DFT results

Crystal, Symmetry, System, experiment, Theory, Remark, Work function Φ [eV]
(100) tetragonal Co₄HfAs₂ surface, P4₂/mnm, 7.0 Å thin film, -, HSE06, doubtful, 4.65
(112̄0) trigonal Hf₃ScC₂S₂ surface, P3m1, 5.0 Å thin film, -, HSE06, -, 3.18
Nb2O2F3, C2/c, "(001) surface, 5.4 Å film", -, SOGGA, -, 4.61
ZrMoS2Te2, Cm, "sheet, 2 layers", -, MGGAC, doubtful, 6.12
(110) tetragonal Pd₂Pt₂Co surface, I4/mmm, 3.8 Å thin film, -, PBEsol, -, 5.38
(100) orthorhombic SnZr₂ surface, Pnma, 8.9 Å thin film, -, mTASK, -, 2.92
(100) tetragonal Cr₄Mo surface, I4/m, 9.7 Å thin film, -, r2SCAN+rVV10, -, 4.46
(112̄0) hexagonal AgPdZr surface, P6₃/mmc, 4.7 Å thin film, -, r2SCAN, -, 4.22
(101̄0) hexagonal Ga₆Cu₃La₂ surface, P6̄2m, 13.1 Å thin film, -, PBEsol, "doubtful: the cells may differ in a second way, such as a distortion that only some of them made, so their differences needn't come from the stated change", 3.57
(001) orthorhombic SnSr₂ surface, Pnma, 5.0 Å thin film, -, r2SCAN+D3(BJ), -, 1.95
Ag7Cu, Cmmm, "(100) surface, 19.4 Å film", -, PBEsol, -, 4.38
(112̄0) rhombohedral Sc₂SbS surface, R3m, 9.3 Å thin film, -, HSE06, -, 3.85
(100) tetragonal Ga₃NbTi₄ surface, I4/mmm, 6.5 Å thin film, -, r2SCAN, -, 4.52
Hf3PtAl3Ge2, P-62m, "(10-10) surface, 5.9 Å film", -, r2SCAN, -, 3.59
Ti4TaAl5, P4/mmm, "(110) surface, 7.9 Å film", -, r2SCAN, -, 4.11
(010) orthorhombic VNbTi₂O₈ surface, Imm2, 9.8 Å thin film, -, MS-B86bl, -, 5.13
titanium disulfide, -, "Ta incorporated on the Ti sublattice (Ta_Ti) in a sheet, 25% Ta doping", -, PBEsol, -, 5.53
SnAu, -, "(110)-cut slab, thickness t ≈ 15 Å", -, r2SCAN, -, 4.30
Ga₃ZnY, -, "(100)-cut slab, ca. 8 Å thick, outermost gallium exchanged for aluminum", -, HSEsol, -, 4.33
La₅Mg₆Sr, -, "(001)-cut slab, ≈8-Å-thick layer, film plane {110} in the underlying cubic frame, outermost La exchanged for Nd", -, PBEsol, -, 3.16
(110) tetragonal NiMo₄Ta₅ surface, P4/mmm, 9.0 Å thin film, -, r2SCAN+rVV10, -, 4.78
hexagonal titanium ditelluride, P6₃mc, "ultrathin sheet, 1 monolayer", "TiTe2 (1T-CdI2 type, P-3m1): work function = 5.5 eV ((001) face, very-low-energy electron diffraction)", TM, -, 4.84
(110) tetragonal AlIr₂Ta₂Sb surface, I4̄2d, 10.7 Å thin film, -, TASK, -, 3.98
(001) monoclinic Ti₄C₂O surface, C2/m, 9.2 Å thin film, -, PBEsol, -, 4.42
(110) orthorhombic Ga₄Cu₂YCa surface, Amm2, 8.9 Å thin film, -, HSE06, -, 3.25
ZrAuZn2, -, "(110) film, about 9 Å thick", -, r2SCAN, -, 4.25
SrPtZn, P4/nmm, "(100) surface, 8.7 Å film", -, GAM, -, 3.16
FeCo6Ni2, -, "(001) film, about 10 Å thick (on the ordered crystal's own axes), with Mn for the outermost Co", -, PBEsol, -, 4.48
Pd2ZnIn, Fm-3m, "(110) surface, 4.4 Å film", -, HSE06, -, 4.37
trigonal Fe₂Te, P3̄m1, "ultrathin sheet, 2L", -, LDA, -, 4.35
(101̄0) trigonal Pd₂ZrLaSb₂ surface, P3̄m1, 7.9 Å thin film, -, r2SCAN+SOC, -, 4.32
ZnAg₄Ca₅, -, "(101)-cut slab, ≈7-Å-thick layer, film plane {510} in the underlying cubic frame, outermost Ag exchanged for Cu", -, HSE06, -, 3.15